{"formula": "MnFeCo3Ni3", "sg": "Pmmm", "xc": "rMS-RPBEl", "density of states within about 0.4 eV of the Fermi energy [states/eV per atom]": 0.741, "near-EF spin polarization [%]": -42.84, "maximum local spin moment [Bohr magnetons]": 3.397}
{"formula": "Sr3CaZn4", "sg": "P4/mmm", "case": "W substituting for Ca, 1 in 4", "xc": "HSE06 hybrid DFT", "density of states within about 0.4 eV of the Fermi energy [states/eV per atom]": 0.609}
{"formula": "RhAl2", "sg": "P-62m", "case": "Pd substituting for Rh (site 1 of 2), 16.7% Pd", "xc": "HSE06 hybrid DFT", "density of states within about 0.4 eV of the Fermi energy [states/eV per atom]": 0.223}
{"formula": "Sc4Ag2InAl intermetallic", "sg": "R-3m, no. 166", "case": "neutral Sc vacancy defect (next to 4 Ag, 1 Al, 3 In and 6 Sc), 32-atom host supercell", "xc": "DFT (PBEsol)", "density of states within about 0.4 eV of the Fermi energy [states/eV per atom]": 0.867}
{"formula": "LaPdHg intermetallic", "sg": "P31m, no. 157", "xc": "r2SCAN+rVV10", "density of states within about 0.4 eV of the Fermi energy [states/eV per atom]": 0.657}
{"formula": "YZnSn intermetallic", "sg": "P63/mmc, no. 194", "case": "Pb replacing Sn, 1 in every 12 substituted", "xc": "HSE06 hybrid DFT", "density of states within about 0.4 eV of the Fermi energy [states/eV per atom]": 0.150}
{"formula": "Ta2W5 intermetallic", "sg": "R-3m, no. 166", "case": "Mo replacing W (next to 4 Ta and 4 W), 1 in every 20 substituted", "xc": "HISS", "density of states within about 0.4 eV of the Fermi energy [states/eV per atom]": 0.309}
{"formula": "CoPtSi (cobalt platinum silicide)", "sg": "P4/nmm, no. 129", "xc": "DFT (PBEsol)", "density of states within about 0.4 eV of the Fermi energy [states/eV per atom]": 0.860}
{"formula": "La2Ni3RhGe4 (lanthanum nickel rhodium germanide)", "sg": "C222, no. 21", "xc": "optB88-vdW", "density of states within about 0.4 eV of the Fermi energy [states/eV per atom]": 0.652}
{"formula": "Bi2La4Sb2Sc3Zr", "sg": "C2, no. 5", "xc": "HSEsol", "density of states within about 0.4 eV of the Fermi energy [states/eV per atom]": 0.918}
{"formula": "AsIn3Sb2", "sg": "C2/m, no. 12", "case": "Sn replacing Sb (next to 5 In and 1 Sb), 1 in every 8 substituted", "xc": "optPBE-vdW", "density of states within about 0.4 eV of the Fermi energy [states/eV per atom]": 0.445}
{"formula": "MgYAu2", "sg": "Fm-3m", "case": "In substituting for Mg, 1 in 8", "xc": "HSE12s", "density of states within about 0.4 eV of the Fermi energy [states/eV per atom]": 0.452}
{"formula": "As3Rh6SiSr", "sg": "P-6m2, no. 187", "case": "neutral Rh vacancy defect (12-fold site), 33-atom host supercell", "xc": "r2SCAN meta-GGA", "density of states within about 0.4 eV of the Fermi energy [states/eV per atom]": 0.438}
{"formula": "RhCu2Al4 intermetallic", "sg": "Cmmm, no. 65", "xc": "HSE06 hybrid DFT", "density of states within about 0.4 eV of the Fermi energy [states/eV per atom]": 0.199}
{"formula": "PdZrWSe6", "case": "sheet", "xc": "HSE03+SOC", "density of states within about 0.4 eV of the Fermi energy [states/eV per atom]": 0.198}
{"formula": "In3S4 (indium sulfide)", "sg": "I41/amd, no. 141", "xc": "mBEEF", "density of states within about 0.4 eV of the Fermi energy [states/eV per atom]": 0.335}
{"formula": "theta-tantalum nitride", "sg": "P-6m2, no. 187", "case": "Cr replacing Ta, 1 in every 18 substituted", "xc": "r2SCAN+rVV10", "remark": "doubtful: the cell isn't fully relaxed", "density of states within about 0.4 eV of the Fermi energy [states/eV per atom]": 0.140}
{"formula": "ScAl2Si (scandium aluminum silicide)", "sg": "P4/mmm, no. 123", "xc": "r2SCAN+SOC", "density of states within about 0.4 eV of the Fermi energy [states/eV per atom]": 0.376}
{"formula": "TaNbVN3", "sg": "P3m1", "case": "C substituting for N (next to 3 Nb and 3 Ta), 16.7% C", "xc": "HSE06 hybrid DFT", "density of states within about 0.4 eV of the Fermi energy [states/eV per atom]": 0.202}
{"formula": "CFe2Si2Y2", "sg": "C2/m, no. 12", "xc": "DFT (PBEsol)", "density of states within about 0.4 eV of the Fermi energy [states/eV per atom]": 0.483}
{"formula": "ScFeCo2C (scandium iron cobalt carbide)", "sg": "P4/mmm, no. 123", "xc": "DFT-LDA", "density of states within about 0.4 eV of the Fermi energy [states/eV per atom]": 0.799, "near-EF spin polarization [%]": -22.84, "maximum local spin moment [Bohr magnetons]": 0.391}
{"formula": "anti-CdI2-type tantalum hemicarbide", "xc": "HSE06 hybrid DFT", "density of states within about 0.4 eV of the Fermi energy [states/eV per atom]": 0.179}
{"formula": "Ca2Ir4Ga3Sn intermetallic", "sg": "P-4m2, no. 115", "case": "neutral Ga interstitial, 30-atom host supercell", "xc": "DFT (PBEsol)", "density of states within about 0.4 eV of the Fermi energy [states/eV per atom]": 0.411}
{"formula": "SbSr4Te3", "sg": "Pm-3m, no. 221", "xc": "AM05", "density of states within about 0.4 eV of the Fermi energy [states/eV per atom]": 0.518}
{"formula": "Zr4CN3", "sg": "P4/mmm", "case": "S substituting for C, 1 in 4", "xc": "DFT-LDA", "density of states within about 0.4 eV of the Fermi energy [states/eV per atom]": 0.312}
{"formula": "PRh4Si", "sg": "R-3m, no. 166", "case": "As replacing P, 1 in every 4 substituted", "xc": "r2SCAN meta-GGA", "density of states within about 0.4 eV of the Fermi energy [states/eV per atom]": 0.511}
{"formula": "As3Mo2P5W2", "sg": "Cm, no. 8", "case": "neutral As vacancy defect (next to 2 Mo, 1 P and 1 W), 36-atom host supercell", "xc": "HSE06 hybrid DFT", "density of states within about 0.4 eV of the Fermi energy [states/eV per atom]": 0.243}
{"formula": "SrCaCu2O4", "sg": "I4/mmm", "xc": "r2SCAN+D4", "density of states within about 0.4 eV of the Fermi energy [states/eV per atom]": 0.183}
{"formula": "MnCo3Ga2 intermetallic", "sg": "P-3m1, no. 164", "case": "neutral Ga vacancy defect (site 3 of 3), 36-atom host supercell", "xc": "r2SCAN meta-GGA", "remark": "doubtful", "density of states within about 0.4 eV of the Fermi energy [states/eV per atom]": 0.547, "near-EF spin polarization [%]": 19.25, "total spin magnetic moment of the cell [Bohr magnetons]": 28.15, "maximum local spin moment [Bohr magnetons]": 3.392}
{"formula": "CSi3", "sg": "P-6m2, no. 187", "xc": "GFN1-xTB (tight binding)", "density of states within about 0.4 eV of the Fermi energy [states/eV per atom]": 0.204}
{"formula": "Mn2AlB2 MAB phase", "sg": "Cmmm", "expt.": "ordered moment = 0.71 μB (for Mn, at 1.6 K, by neutron diffraction)", "xc": "DFT (PBEsol)", "density of states within about 0.4 eV of the Fermi energy [states/eV per atom]": 0.594, "near-EF spin polarization [%]": 14.29, "maximum local spin moment [Bohr magnetons]": 0.343}
{"formula": "chromium tetraboride (CrB4)", "sg": "Immm, no. 71", "case": "O replacing B, 1 in every 24 substituted", "xc": "HSE06 hybrid DFT", "density of states within about 0.4 eV of the Fermi energy [states/eV per atom]": 0.148}